rhombohedral Al4P3N in R3m | PET-MAD-S 1.6 (machine-learned potential) | incompressibility: 96 GPa
HfSiC2 in P-4m2, -0.75% biaxial strain in the (001) plane | PBEsol | incompressibility: 182 GPa
perovskite CsCaF3 | PBE | incompressibility: 47 GPa [measured: bulk modulus = 50.9 GPa (from measured elastic constants)]
orthorhombic In3PSb2 in Imm2 | PBEsol | incompressibility: 49 GPa
MgO in Fm-3m, +1.5% shear strain between [001] and [110] | PBEsol | incompressibility: 157 GPa [measured: unstrained MgO (Fm-3m): bulk modulus = 162 GPa (300 K)]
cubic SiC7 in P-43m | PBEsol | incompressibility: 349 GPa
tetragonal ZnCdTe2 in P-4m2 | LDA | incompressibility: 50 GPa
rhombohedral NbTaVC2 in R3m | PET-OMAD-S (machine-learned potential) | incompressibility: 230 GPa
LaLuO3 in P-6m2 | PET-OMat-S (machine-learned potential) | incompressibility: 104 GPa
tetragonal Ga2AlP2As in I-4m2 | PET-OMat-S (machine-learned potential) | incompressibility: 72 GPa
ZB InP, -1.2% uniaxial strain along [110] | PBEsol | incompressibility: 69 GPa [measured: unstrained InP (F-43m): bulk modulus = 72.5 GPa]
tetragonal TiTaAl2 in P4/mmm | PBEsol | incompressibility: 142 GPa
cubic ZnSe, +1.5% biaxial strain in the (001) plane | PBEsol | incompressibility: 62 GPa [measured: unstrained ZnSe (cubic ZnS type, F-43m): bulk modulus = 60 GPa (mean cation polyhedral modulus, equals crystal's by symmetry)]
orthorhombic VNbCN in Pmm2 | MACE-MPA-0 (machine-learned potential) | incompressibility: 336 GPa
antifluorite Mg2Sn in Fm-3m, at 0.5 GPa | PBEsol | incompressibility: 46 GPa [measured: Mg2Sn (Fm-3m) at ambient pressure: bulk modulus = 41.3 GPa (single crystal, from measured single-crystal elastic constants)]
NbFeAs in F-43m | PET-OMAD-S (machine-learned potential) | incompressibility: 176 GPa
cubic RuPtAgTa in F-43m | r²SCAN | incompressibility: 239 GPa
ZrOs in Pm-3m | PET-OMAD-S (machine-learned potential) | incompressibility: 206 GPa
trigonal B2NP in P3m1 | PET-OMAD-S (machine-learned potential) | incompressibility: 213 GPa
B3N2P in I-4m2 | PBEsol | incompressibility: 275 GPa
epsilon-ZrH2 in I4/mmm, at 15 GPa | PET-OMAD-S (machine-learned potential) | incompressibility: 184 GPa [measured: ZrH2 (I4/mmm) at ambient pressure: bulk modulus = 125 GPa]
fcc La in Fm-3m | LDA | incompressibility: 29 GPa [measured: bulk modulus = 24.8 GPa (fcc)]
wurtzite GaN in P63mc, -1% biaxial strain in the (0001) plane | PBEsol | incompressibility: 203 GPa [measured: unstrained GaN (wurtzite, P63mc): bulk modulus = 207 GPa (single crystal, X-ray diffraction)]
cubic HgPb3F8 in Pm-3m | PBEsol | incompressibility: 83 GPa